Simulation summary

## Zn17Gd2 (space group R-3m), (0001) slab
RPBE results
remark: relaxed again to a volume 8% larger than its try's
adsorption energy of OH by RPBE: -0.90 eV
adsorption energy of Cl by RPBE: -1.53 eV
adsorption energy of Cl less that of OH by RPBE: -0.633 eV

## Mn7F16 (space group R-3)
r2SCAN+U results
energy of formation: -2.86 eV/atom

## AcPt2Al (space group P63/mmc)
r2SCAN results
bulk modulus: 107 GPa

## carbon (C) (space group Fd-3m), substitutional Mg (MgC)
the study of a defect (r2SCAN, against HSE06's band edges) results
defect's formation energy in mid-gap, under the growth that favours it: 10.88 eV

## CaSi7P10 (space group P1)
r2SCAN results
density: 2.49 g/cm³
energy above competing phases: 23 meV/atom
cohesive energy: 4.12 eV/atom

## Sr2Pr2NiCrO8 (space group Amm2)
r2SCAN+rVV10 results
electrons' distance to the next band at their edge: 2.86 eV
holes' least distance to the next band, among the states near their edge: 0.08 eV
hole mass in the lightest direction: 0.42 mₑ
distance from the holes' edge to the other spin's: 0.46 eV
holes' distance to the next band at their edge: 0.34 eV

## SnEr2I2 (space group R-3m)
HSE06+D3 results
volume: 32.5 Å³/atom

## PdNi7Si8 (space group P-1), dilute Co impurity
r2SCAN results
heat of solution of Co: -1.13 eV
heat of solution of Co at saturation: 0.14 eV
change of volume by one atom of Co: -7.0 Å³

## L11 CuPt (space group R-3m), neutral Cu monovacancy (VCu), copper-rich environment
r2SCAN results
defect formation energy: 1.03 eV

## MgCa3Te4 (space group Cmmm), carriers: holes
HSE06 results
hole mass in HSE06, in the lightest direction: 0.50 mₑ
hole mass in HSE06, in the heaviest direction: 0.58 mₑ
assured density-of-states mass of the holes in HSE06: 0.61 mₑ
complexity factor of the holes in HSE06: 1.2
assured complexity factor of the holes in HSE06: 1.2
least vertical distance from the holes' band to the next, near its edge, in HSE06: 0.02 eV

## tetragonal Cu2BaS2
r2SCAN+rVV10 results
elongation of the equilibrium shape: 1
flatness of the equilibrium shape: 1.04
share of the equilibrium shape on its main form of face: 55 %
mean surface energy of the equilibrium shape: 0.671 J/m²
formation energy of a 5 nm particle: -1.035 eV per atom
sphericity of the equilibrium shape: 0.94

## seleninyl fluoride (SeOF2) (space group P21)
r2SCAN+rVV10 results
bulk modulus: 21 GPa

## SnAl2O4 (space group Ama2)
HSE06 results
net moment: 0.00 μB/atom

## Fe4YGe2 (space group P42/mnm)
r2SCAN results
density: 7.14 g/cm³
energy above competing phases: 69 meV/atom
cohesive energy: 4.64 eV/atom
states at Fermi level: 0.50 per eV per atom

## Sr2SiTe2Se2 (space group P21/m)
r2SCAN+rVV10 results
net moment: 0.00 μB/atom

## Ir2TaGa (space group P4/mmm), (001) surface
r2SCAN results
work function: 4.60 eV

## Mn3Ge5Br16 (space group C2/m)
r2SCAN results
remark: the magnetic order is undecided
net moment: 0.21 μB/atom

## ZnCd3Se4 (space group P-43m)
G₀W₀@r2SCAN (with r2SCAN's spin-orbit coupling added) results
computed least direct gap by G0W0 with spin-orbit coupling: 1.76 eV
computed excess of the least direct gap over the band gap by G0W0 with spin-orbit coupling: 0.00 eV

## ThMg4Al2 (space group P42/mnm)
r2SCAN results
bulk modulus: 58 GPa

## Zr4N (space group Cmce)
a learned potential, on slabs that it relaxed and DFT didn't results
mean surface energy of the equilibrium shape, from slabs that a learned potential relaxed and DFT didn't: 2.18 J/m²
share of the equilibrium shape on its main form of face, from slabs that a learned potential relaxed and DFT didn't: 32.4 %
flatness of the equilibrium shape, from slabs that a learned potential relaxed and DFT didn't: 1.07
elongation of the equilibrium shape, from slabs that a learned potential relaxed and DFT didn't: 1.04
sphericity of the equilibrium shape, from slabs that a learned potential relaxed and DFT didn't: 0.97

## Ni31FeMo16 (space group Fmm2)
r2SCAN results
remark: the magnetic order is undecided
net moment: 0.00 μB/atom

## ScTe5 (space group Cmcm), (010) slab
the study of adsorption in HSE06 (starting from r2SCAN+rVV10's structures) results
adsorption energy of H by HSE06: 0.51 eV

## Ga3Pd2Sr (space group Cmcm), (100) slab
r2SCAN results
remark: on the SrGa side of (100), S nearest to Sr, H to Ga
barrier to splitting adsorbed H2S in r2SCAN: 0.06 eV
transition-state energy for splitting H2S in r2SCAN: -0.506 eV

## Ba6MgHfB6O18 (space group R-3)
r2SCAN results
volume: 13.7 Å³/atom

## Bi8Ag7NaK8Cl40 (space group C2)
r2SCAN results
electronic permittivity by r2SCAN: 3.30

## Au4ZrSc (space group P4/mmm), (210) slab
r2SCAN results
surface energy: 1.54 J/m2

## β-ZnP2 (space group P21/c), Bi on P's site
the study of a defect (r2SCAN, against HSE06's band edges) results
defect's formation energy in mid-gap, under the growth that favours it: 1.06 eV

## Tc2FeSi (space group Fm-3m)
r2SCAN results
shear modulus: 126 GPa
Young's modulus: 327 GPa

## AlAgP2Se6 (space group C2)
r2SCAN+D4 results
bulk modulus: 30 GPa

## TiK2Si3O9 (space group P63/m)
r2SCAN results
volume: 13.2 Å³/atom
experimental value: volume 13.14 Å³/atom (diffraction)

## ZrZnCs2Se4 (space group Fddd)
r2SCAN results
shear modulus: 7 GPa
Young's modulus: 17 GPa

## Mo2Te3Se (space group P3m1)
r2SCAN+rVV10 results
shear modulus: 31 GPa
Young's modulus: 75 GPa